r2SCAN predicts that GaAlN2 (#123) (under uniaxial strain of -1.5% in the [100] direction) (remark: without LO-TO splitting) has a highest zone-center phonon of 666 cm⁻¹. PBEsol predicts that InGa2PAs2 (#44) (remark: without LO-TO splitting) has a highest zone-center phonon of 330 cm⁻¹. PBEsol predicts that Pb3Sn2S2Se3 (#160) (remark: without LO-TO splitting) has a highest zone-center phonon of 219 cm⁻¹. Tersoff (force field) gives zinc blende SiGe (ε_biax = +2.4% in the (110) plane, all other strains zero) (remark: without LO-TO splitting) a highest zone-center phonon of 427 cm⁻¹. When Si0.5Ge0.5 (diamond-type random alloy, Fd-3m) is measured, the highest zone-centre phonon is 490 cm⁻¹ (film, 300 K, Raman scattering). r2SCAN predicts that Ba2LuFeO6 (#225) (remark: not the ground state; without LO-TO splitting) has a highest zone-center phonon of 704 cm⁻¹. HSE06 predicts that Zr7Mo (#123) (remark: without LO-TO splitting) has a highest zone-center phonon of 202 cm⁻¹. PBEsol gives Be3HgTe4 (P-43m) (remark: without LO-TO splitting) a highest zone-center phonon of 475 cm⁻¹. PBEsol predicts that Pb5HgSe6 (C2/m) (remark: without LO-TO splitting) has a highest zone-center phonon of 148 cm⁻¹. PET-MAD-S 1.6 (machine-learned potential) predicts that Ge4SSe2Te (#99) (remark: without LO-TO splitting) has a highest zone-center phonon of 260 cm⁻¹. r2SCAN gives NbPt (Amm2) (+1% uniaxial strain along [001], other dimensions held) (remark: without LO-TO splitting) a highest zone-center phonon of 206 cm⁻¹. PBEsol predicts that LuSc3S4F4 (I4mm) (remark: without LO-TO splitting) has a highest zone-center phonon of 426 cm⁻¹. r2SCAN predicts that MgAg2ZrSe4 (#121) (remark: without LO-TO splitting) has a highest zone-center phonon of 265 cm⁻¹. r2SCAN predicts that Zr2Fe2Al (Immm) (-1.5% uniaxial strain along [100]) (remark: without LO-TO splitting) has a highest zone-center phonon of 346 cm⁻¹. PBEsol gives TiWGe (I4mm) (remark: without LO-TO splitting) a highest zone-center phonon of 290 cm⁻¹. PET-OMat-S (machine-learned potential) predicts that CdZn4Se2Te3 (#160) (ε = +2% along [1-100], all other strain components zero) (remark: without LO-TO splitting) has a highest zone-center phonon of 208 cm⁻¹. PET-OMat-S (machine-learned potential) gives Co2NiGa (#216) (remark: without LO-TO splitting) a highest zone-center phonon of 241 cm⁻¹.